Simulation summary

ZnCN$_{2}$ (R-3m, rhombohedral); r²SCAN+rVV10; cell volume per atom 10 Å3/atom [observed: ZnCN2 (I-42d): volume = 13.16 Å³/atom (293 K, diffraction)]
YMoN$_{3}$ (C2/c, monoclinic); r2SCAN; cell volume per atom 15 Å3/atom
BiAl(BO3)2 (R-3); PBE0; cell volume per atom 10 Å3/atom
LiNb$_{2}$O$_{5}$ (P-1, triclinic), no spin; r2SCAN; cell volume per atom 11 Å3/atom
Ca$_{4}$Ti$_{4}$O$_{11}$ (P1, triclinic); r²SCAN+U; cell volume per atom 12 Å3/atom
Ba$_{5}$As$_{2}$O$_{2}$ (P4/mmm, tetragonal); r2SCAN; cell volume per atom 31 Å3/atom
hexagonal TaSi$_{2}$; r2SCAN; cell volume per atom 14 Å3/atom [observed: volume = 14.47 Å³/atom (diffraction)]
ScAl2CON (R-3m); HSE06; cell volume per atom 11 Å3/atom
B2 MgAg (Pm-3m); r2SCAN; cell volume per atom 18 Å3/atom [observed: volume = 17.64 Å³/atom (diffraction)]
BaTeO$_{4}$ (P2$_{1}$/c, monoclinic); r2SCAN; cell volume per atom 17 Å3/atom [observed: volume = 16.71 Å³/atom (295 K, diffraction)]
YInSe$_{3}$ (R3m, rhombohedral); r²SCAN+rVV10; cell volume per atom 29 Å3/atom
K$_{2}$NaMnO$_{4}$ (Fddd, orthorhombic); r²SCAN+U; cell volume per atom 16 Å3/atom
W2Mn3Si (P63/mmc); r2SCAN; cell volume per atom 13 Å3/atom
Cu$_{3}$HgTe$_{2}$ (C2/m, monoclinic); r²SCAN+rVV10; cell volume per atom 22 Å3/atom
La$_{4}$P$_{3}$Br (R-3m, rhombohedral); r2SCAN; cell volume per atom 28 Å3/atom
ZnSiO3 (Cmme); HSE06; cell volume per atom 14 Å3/atom [observed: ZnSiO3 (C2/c): volume = 11.05 Å³/atom (diffraction)]
Nd$_{3}$BiO$_{4}$Cl$_{4}$ (Pmm2, orthorhombic); HSE06; cell volume per atom 19 Å3/atom
Er4GaTe3 (Cmmm); r²SCAN+rVV10; cell volume per atom 28 Å3/atom
CsNa$_{2}$BN$_{2}$ (I4/mmm, tetragonal); r2SCAN; cell volume per atom 17 Å3/atom
K$_{3}$I$_{2}$Br (P-3m1, trigonal); r2SCAN; cell volume per atom 42 Å3/atom
Li$_{4}$Pt$_{3}$Zn$_{2}$ (Cccm, orthorhombic); r²SCAN+rVV10; cell volume per atom 13 Å3/atom
Ni$_{2}$TiSi (P6$_{3}$/mmc, hexagonal); r2SCAN; cell volume per atom 12 Å3/atom
NbWSe4 (Pmmn); rev-vdW-DF2; cell volume per atom 21 Å3/atom
Sb$_{4}$S$_{3}$ (Pnma, orthorhombic); r2SCAN; cell volume per atom 34 Å3/atom